First-principles data

Formula & Space group & System & Method & Remark & Highest phonon wavenumber at q = 0 (without LO–TO splitting) [1/cm] & expt. \\
\hline
SnTiO3 & No. 74 & - & MACE-MPA-0 (machine-learned potential) & without LO-TO splitting & 726 & SnTiO3 (R-3): highest zone-centre phonon 706 cm⁻¹ (powder, 300 K, Raman) \\
RhNiAl2 & No. 123 & at 3 GPa & MACE-MPA-0 (machine-learned potential) & without LO-TO splitting & 381 & - \\
GaVC2 & R3m & - & DFT (PBE) & without LO-TO splitting & 782 & - \\
Na2AgI3 & No. 164 & - & DFT-LDA & without LO-TO splitting & 186 & - \\
Ga3SbAs2 & I-4m2 & - & CHGNet 0.3.0 (machine-learned potential) & without LO-TO splitting & 150 & - \\
SbSe3 & No. 123 & - & DFT (PBEsol) & without LO-TO splitting & 119 & - \\
Mg5ZnO6 & No. 10 & - & DFT (PBE) & without LO-TO splitting & 614 & - \\
ordered Mg0.5Zn0.5O & No. 156 & (0001)-plane biaxial strain: +3% & DFT (PBEsol) & without LO-TO splitting & 513 & - \\
Au5HgSbO6 & No. 163 & - & SevenNet-0 (machine-learned potential) & without LO-TO splitting & 568 & - \\
cubic perovskite PbMoO3 & Pm-3m & - & DFT (PBEsol) & without LO-TO splitting & 570 & - \\
LaZn2 & No. 191 & shear strain of +2.25% between the [1-100] and [0001] directions & DFT (PBEsol) & without LO-TO splitting & 168 & - \\
NbW3CN3 & No. 156 & - & PET-OMat-S (machine-learned potential) & without LO-TO splitting & 709 & - \\
TaVN2 & No. 187 & ε_biax = +2% in the (0001) plane, all other strains zero & DFT (PBEsol) & without LO-TO splitting & 618 & - \\
CoPt3Ge2Si2 & No. 6 & - & MACE-MPA-0 (machine-learned potential) & without LO-TO splitting & 345 & - \\
BaSrPbZrO6 & No. 216 & - & MACE-MPA-0 (machine-learned potential) & without LO-TO splitting & 738 & - \\
rutile MnF2 & P42/mnm & +3.6% biaxial strain in the (001) plane & PW91 & not the ground state; without LO-TO splitting & 451 & unstrained MnF2 (P42/mnm): highest zone-centre phonon 476 cm⁻¹ (polarized Raman scattering at room temperature) \\
ordered Sn0.25Ge0.75 & No. 115 & - & DFT-LDA & without LO-TO splitting & 263 & - \\
ordered GaSe0.5S0.5 & No. 186 & uniaxially strained by +2% along [1-100], zero transverse strain & PBE+D3(BJ) & without LO-TO splitting & 328 & unstrained GaSe0.5S0.5 (alloy, layered hexagonal, P63/mmc): highest zone-centre phonon 340 cm⁻¹ (Raman spectroscopy) \\
half-Heusler MnCoTe & - & - & DFT (PBEsol) & without LO-TO splitting & 252 & - \\
GeSn7 & P-43m & - & GFN1-xTB (tight binding) & without LO-TO splitting & 221 & - \\
BeHg2Cd2Te5 & No. 160 & - & PET-OMAD-S (machine-learned potential) & without LO-TO splitting & 461 & - \\
ScSbSe2Te & - & sheet & r2SCAN+D3(BJ) & without LO-TO splitting & 262 & - \\
KH & Fm-3m & - & r2SCAN meta-GGA & without LO-TO splitting & 480 & - \\
Tl2OsBr6 & No. 225 & in the K2OsBr6 lattice & MACE-MPA-0 (machine-learned potential) & without LO-TO splitting & 204 & - \\
TaVS5 & I4mm & - & PET-MAD-S 1.6 (machine-learned potential) & without LO-TO splitting & 467 & - \\
Hg2PBr & - & two-dimensional crystal & PET-OMAD-S (machine-learned potential) & without LO-TO splitting & 289 & - \\
strontium disilicide (SrSi2) & No. 191 & - & DFT (PBEsol) & without LO-TO splitting & 422 & - \\
tetragonal zirconia & - & (110)-plane biaxial strain: +3% & DFT (PBE) & without LO-TO splitting & 598 & unstrained ZrO2 (tetragonal, P42/nmc): highest zone-centre phonon 648 cm⁻¹ (powder, Raman spectroscopy) \\
Ba2OTe & No. 156 & at 3 GPa & SevenNet-0 (machine-learned potential) & without LO-TO splitting & 326 & - \\
FeCo4Ni3 & No. 115 & - & PET-OMat-S (machine-learned potential) & without LO-TO splitting & 262 & - \\
4H-germanium & No. 194 & ε_biax = +2% in the (0001) plane, all other strains zero & DFT (PBEsol) & without LO-TO splitting & 273 & unstrained Ge (diamond, Fd-3m): highest zone-centre phonon 300.7 cm⁻¹ (single crystal, 298 K, Raman scattering) \\
YGaAl2N4 & No. 6 & - & DFT (PBEsol) & without LO-TO splitting & 732 & - \\